HfTi2Mo3N6 [P3m1], (0001)-plane biaxial strain: +1.6% by PET-OMAD-S (machine-learned potential) => volume per atom 10.2 Å³ per atom
CsCl-type PdLi [Pm-3m], +2% biaxial strain in the (001) plane by LDA => volume per atom 12.3 Å³ per atom [experiment: unstrained PdLi (Pm-3m): volume = 13.31 Å³/atom (diffraction)]
linnaeite (Co3S4), (110)-plane biaxial strain: +0.75% by PET-MAD-S 1.6 (machine-learned potential) => volume per atom 14.2 Å³ per atom [experiment: unstrained Co3S4 (Fd-3m): volume = 14.91 Å³/atom (diffraction)]
Sc2GaN3 [P6_3/mmc] by r2SCAN => volume per atom 12.7 Å³ per atom